Simulation summary

Within PBEsol, Lu3GaSiGe3O14 in C2/m is found to have an electron effective mass of 0.36 m_e.

cadmium nitride in R-3c, rhombohedral was studied in LDA, where its V/N equals 15 A^3/atom.

Within r2SCAN, La2Y2O4TeSe in Amm2 (-1% biaxial strain in the (001) plane) is found to have a lowest Γ-point phonon frequency excluding acoustic modes (imaginary reported as negative) of 65.14 cm^-1, an average high-frequency dielectric constant of 5.924 and an orientationally averaged refractive index in the long-wavelength limit of 2.434.

Within r2SCAN, AlB3N4 in P-4m2, tetragonal is found to have a V/N of 7 A^3/atom.

Within HSE06+D3(BJ), silicon monophosphide in P-3m1, trigonal (-1% biaxial strain in the (0001) plane) is found to have a computed Eg^dir of 2.775 eV. Experimentally, unstrained SiP (Cmc21) has a band gap of 1.71 eV.

Within PBEsol, TaNiSi in F-43m, cubic (+1% biaxial strain in the (001) plane) is found to have a lowest Γ-point phonon frequency excluding acoustic modes (imaginary reported as negative) of 231.5 cm^-1, a phonon-limited basal-plane resistivity at 300 K of 62.25 uOhm cm, an e-ph resistivity at 300 K (I ∥ c) of 59.99 uOhm cm, a λep of 1.020 and an electron mean free path at 300 K of 1.708 nm.

Cd2Y6Ga3Si in I4mm, tetragonal was studied in SevenNet-l3i5 (machine-learned potential), where its C44 equals 26.03 GPa, its ν_VRH equals 0.392, its longitudinal sound velocity vl (polycrystalline) equals 3.777 km/s, its polycrystalline transverse sound velocity equals 1.590 km/s and its Debye temperature from elastic wave velocities equals 186.1 K.

Within r2SCAN, Tl3GaP4 in Pm, monoclinic is found to have an average nearest-neighbor distance at the 4-coordinate Tl site of 2.601 Å.

MgIn2GeO6 in R-3 (on the lattice of MgLa2GeO6) was studied in HSE06+BSE, where its refractive index at 589 nm including excitonic effects equals 2.199.

Within r²SCAN+SOC, Ir2RhPt in Pmm2, orthorhombic is found to have a DOS near EF (about ±0.2 eV) of 1.042 states/eV per atom and an average electron speed at the Fermi level of 4.297 10⁵ m/s.

Within r2SCAN, InGaN2 in I-42d, tetragonal (-1% biaxial strain in the (001) plane) is found to have a ΔE vs. the undeformed cell of 1.700 meV per atom and an average in-plane stress (tensile positive) of -1.962 GPa.

Na3BaCa2P2Sb in Amm2, orthorhombic was studied in PBEsol (remark: doubtful), where its static dielectric constant ε0 equals 27.

Within PET-MAD-S 1.6 (machine-learned potential), iridium diboride in Pmmn, orthorhombic is found to have a Hill-averaged shear modulus GH of 109.1 GPa, an isotropic Young's modulus in the Voigt–Reuss–Hill (VRH) scheme of 285.5 GPa, a ν_VRH of 0.308, a longitudinal sound velocity vl (polycrystalline) of 5.609 km/s, a polycrystalline transverse sound velocity of 2.954 km/s and a Debye temperature from elastic wave velocities of 464.9 K.

Within PET-OMAD-S (machine-learned potential), InRu2Al3 in P4/mmm, tetragonal (remark: doubtful: it relaxed to a cell whose proportions differ from the given one's by over 8%) is found to have a V/N of 15 A^3/atom.

Within HISS, Lu2GaAl2N5 in I-4m2, tetragonal is found to have a computed E_gap of 3.7 eV.

Within HSE06, In2C3N6 in R-3c, rhombohedral is found to have an enthalpy of formation of 0.1 eV per atom.

Li2La4Pd3Pt3 in I4/mmm, tetragonal was studied in HSEsol, where its DOS near EF (about ±0.4 eV) equals 0.339 states/eV per atom.

Within TM, rhenium in Pm-3n, cubic is found to have a DOS near EF (about ±0.2 eV) of 1.032 states/eV per atom.

Within PBEsol+SOC, Nb2MoZn in P4/mmm, tetragonal (-2.25% uniaxial strain along [110], other dimensions held) (remark: doubtful) is found to have an average electron speed at the Fermi level of 4.139 10⁵ m/s.

Within HSE12, MgAl in Cmmm, orthorhombic (on the lattice of MgZn) is found to have a computed E_gap of 0.0 eV. In the lab, unstrained MgAl (phase not stated) shows a band gap of 0 eV (metallic, no gap).

Within PET-MAD-S 1.6 (machine-learned potential), YWN3 in Pm, monoclinic is found to have a lowest Γ-point phonon frequency excluding acoustic modes (imaginary reported as negative) of 170.3 cm^-1.

Within r²SCAN+D3(BJ), KGeO6I in P312, trigonal (remark: without LO-TO splitting) is found to have a maximum zone-center phonon frequency (no LO-TO splitting) of 721 cm^-1.

Hf3NbRh2 in P4/mmm was studied in PET-MAD-S 1.6 (machine-learned potential), where its B0 equals 142 GPa.

KGaO2 in Pna21 (on the lattice of KAlO2) was studied in PBEsol, where its lowest Γ-point phonon frequency excluding acoustic modes (imaginary reported as negative) equals 53.21 cm^-1.

Within GFN1-xTB (tight binding), tungsten triselenide in Pm-3m, cubic (+2.4% biaxial strain in the (001) plane) is found to have a ΔE vs. the undeformed cell of 20.21 meV per atom and an average in-plane stress (tensile positive) of 4.277 GPa.

Nb3Pd in Pm-3n, cubic was studied in BEEF-vdW, where its V/N equals 18 A^3/atom.

Sr2SnGaSi in Pm was studied in r²SCAN+SOC, where its enthalpy of formation equals -0.5 eV per atom.

Within optB86b-vdW, Al3BN2P2 in P3m1 is found to have a DOS near EF (about ±0.2 eV) of 0.051 states/eV per atom.

Hg3ZnSe2Te2 in Amm2, orthorhombic was studied in r²SCAN+D3(BJ)-ATM, where its enthalpy of formation equals -0.3 eV per atom.

1T-vanadium(IV) selenide (+1.6% biaxial strain in the (0001) plane) was studied in SCAN, where its magnetic moment per atom equals 0.3 Bohr magnetons per atom.

Within r2SCAN, MgCdZn2TeSe3 in Cm, monoclinic (+0.75% shear strain between [010] and [001]) is found to have a ΔE vs. the undeformed cell of 0.104 meV per atom and a shear component of the stress tensor of 0.168 GPa.

strontium monotelluride in P6_3/mmc, hexagonal was studied in PET-MAD-S 1.6 (machine-learned potential), where its energy relative to the rock-salt phase equals 58.76 meV per atom.